With mTASK, we obtain for AlAg₂BS₄ (space group I4̄, tetragonal) (under biaxial strain of +1.5% in the (001) plane, other dimensions fixed) a theoretical minimum direct band gap of 3.733 eV.

With hybrid DFT (HSE06), we obtain for Li4Cl3Br (space group Pm-3m) (-1.2% biaxial strain in the (001) plane) a theoretical minimum direct band gap of 7.335 eV, a strain-induced change in total energy of 0.940 meV per atom and an average in-plane stress (tensile positive) of -0.730 GPa.

With N12, we obtain for NaScBi2O6 (space group R3) (-3% biaxial strain in the (0001) plane) a theoretical minimum direct band gap of 1.140 eV.

With hybrid DFT (HSE06), we obtain for TaCs₃S₂Se₂ (space group Fmm2, orthorhombic) (-2% (001) biaxial strain) a theoretical minimum direct band gap of 3.434 eV, a strain-induced change in total energy of 3.438 meV per atom and an average in-plane stress (tensile positive) of -0.717 GPa.

When unstrained MoZnO4 (wolframite, P2/c) is measured, the band gap is 3.22 eV. Calculations on wolframite-type MoZnO₄ (uniaxial [001] strain of +1.5%) with LC-ωPBE yield a theoretical minimum direct band gap of 9.180 eV, a strain-induced change in total energy of 1.517 meV per atom and a σ_uniaxial (tensile > 0) of 2.888 GPa.

Calculations on CdPb₄STe₄ (space group R3̄m, rhombohedral) (under biaxial strain of +1.6% in the (0001) plane, other dimensions fixed) with DD-r2SCANH yield a theoretical minimum direct band gap of 1.164 eV.

Calculations on HfZr2S4Se2 (space group P-3m1) with HSE06+SOC yield a theoretical minimum direct band gap of 1.904 eV.

With HISS, we obtain for CaClI (space group C2/m) (+3% uniaxial strain along [001], other dimensions held) a theoretical minimum direct band gap of 5.798 eV.

With hybrid DFT (HSE06), we obtain for In₂Sc₂YN₅ (space group Cm, monoclinic) (+3% (001) biaxial strain) a theoretical minimum direct band gap of 2.375 eV.

With GW (G0W0 from r2SCAN), we obtain for AlGaSc₂N₄ (space group P2/m, monoclinic) (uniaxial [100] strain of -1%) a theoretical minimum direct band gap of 2.305 eV.

With hybrid DFT (HSE06), we obtain for HfBaS₃ (space group R3̄c, rhombohedral) a theoretical minimum direct band gap of 1.995 eV.

Calculations on ZnBaF₄ (space group Cmcm, orthorhombic) with RS-DDH yield a theoretical minimum direct band gap of 9.265 eV.

With QSGW, we obtain for AlInScN₃ (space group P3m1, trigonal) a theoretical minimum direct band gap of 4.030 eV.

With PBEsol0, we obtain for KGeO₆I (space group P312, trigonal) a theoretical minimum direct band gap of 5.822 eV, a modulus of rigidity (Hill average) of 34.45 GPa, an aggregate Young's modulus Y (VRH) of 88.16 GPa, a single-crystal elastic constant C11 of 216.5 GPa, a single-crystal elastic constant C12 of 95.81 GPa and a single-crystal elastic constant C13 of 19.91 GPa.

With hybrid DFT (HSE06), we obtain for Cd₄SSeTe₂ (space group R3m, rhombohedral) (-1% (0001) biaxial strain) a theoretical minimum direct band gap of 0.866 eV, a strain-induced change in total energy of 1.564 meV per atom and an average in-plane stress (tensile positive) of -0.812 GPa.

When unstrained Ga2Se3 (Cc) is measured, the band gap is 2.28 eV (optical absorption edge). Calculations on monoclinic Ga₂Se₃ (under biaxial strain of +1.6% in the (001) plane, other dimensions fixed) with DD-r2SCANH yield a theoretical minimum direct band gap of 2.390 eV.